orthorhombic TlBiMo2O6 in Pmm2 by PET-OMat-S (machine-learned potential) -> volume 14.0 Å³ per atom
rhombohedral Li4AuInSn2 in R-3m by PET-OMat-S (machine-learned potential) -> volume 18.4 Å³ per atom
rhombohedral In4GaAl2P7 in R3m, -3% uniaxial strain along [11-20] by DFT (PBE) -> volume 23.6 Å³ per atom
rhombohedral Al5Sb3Bi2 in R3m by PET-OMat-S (machine-learned potential) -> volume 31.5 Å³ per atom
Ta2NbN3 in Pmc21, +0.5% biaxial strain in the (100) plane by DFT (PBE) -> volume 11.6 Å³ per atom
trigonal ordered GeS1.5Se0.5 in P3m1 by PBE+D3(BJ) -> volume 19.9 Å³ per atom
orthorhombic ZrMoO4F2 in Pmmm by PET-OMAD-S (machine-learned potential) -> volume 15.7 Å³ per atom
tetragonal Hf2Au in I4/mmm by revPBE -> volume 20.8 Å³ per atom [experimental value: volume = 20.19 Å³/atom (diffraction)]
Mg3B5C in Amm2, -1.2% biaxial strain in the (010) plane by PET-OMAD-S (machine-learned potential) -> volume 8.9 Å³ per atom
NaCl-type CeO by MS2 -> volume 15.0 Å³ per atom
monoclinic Ba2RuMnO6 in C2/m by PBE+U -> volume 13.9 Å³ per atom
tetragonal TiTa2Co9 in P4/mmm, at 10 GPa by DFT (PBEsol) -> volume 10.9 Å³ per atom
CdI2-type MgBr2, -1% biaxial strain in the (0001) plane by PBE+D3(BJ) -> volume 25.9 Å³ per atom
orthorhombic ordered Ta0.25Nb0.75Sb in Pmm2 by MACE-MPA-0 (machine-learned potential) -> volume 21.5 Å³ per atom
SiSn in P3m1 by DFT (PBEsol) -> volume 26.8 Å³ per atom
monoclinic Y3Sc4N7 in C2/m, C2/m order with 48% unlike pairs by DFT (PBE) -> volume 12.9 Å³ per atom
PbSn in I-4m2 by DFT (PBE) -> volume 31.0 Å³ per atom
monoclinic Ta2RuCN2 in Cm by MACE-MPA-0 (machine-learned potential) -> volume 11.4 Å³ per atom
hexagonal ScMg2Se3F in P-6m2, +3% biaxial strain in the (0001) plane by rSCAN -> volume 19.1 Å³ per atom
tetragonal Cu3Se2 in P-42_1m by DFT (PBEsol) -> volume 16.7 Å³ per atom [experimental value: volume = 17.54 Å³/atom (diffraction)]
monoclinic ordered In0.2Ga0.8P0.6Sb0.4 in Cm by DFT (PBEsol) -> volume 24.2 Å³ per atom
rhombohedral Li2GeWSe6 in R3 by DFT (PBEsol) -> volume 21.8 Å³ per atom
tetragonal ordered Sn0.5Ge0.5Se in P4/nmm by rev-vdW-DF2 -> volume 26.0 Å³ per atom
monoclinic In4Al2N4AsP in Cm, +2% uniaxial strain along [010] by DFT (r2SCAN) -> volume 17.3 Å³ per atom
orthorhombic Ni3Ag in Cmmm by DFT (PBE) -> volume 12.7 Å³ per atom
orthorhombic ordered Mg0.5Zn0.5O in Cmmm, -0.8% biaxial strain in the (001) plane by PBE+D3 -> volume 12.6 Å³ per atom
monoclinic HfNb3Si4 in Pm by rev-vdW-DF2 -> volume 15.9 Å³ per atom
rhombohedral CdHgAsI in R3m, -1% biaxial strain in the (0001) plane by DFT (PBE) -> volume 37.0 Å³ per atom
monoclinic Pb3Sn2TiO9 in Pm, +0.8% biaxial strain in the (001) plane by MACE-MPA-0 (machine-learned potential) -> volume 14.0 Å³ per atom
cubic VTiSi in F-43m by DFT (PBEsol) -> volume 17.4 Å³ per atom
monoclinic Mn2PI in Cm by DFT (PBE) -> volume 21.6 Å³ per atom
hexagonal BN by DFT-LDA -> volume 8.8 Å³ per atom [experimental value: volume = 9.04 Å³/atom (diffraction)]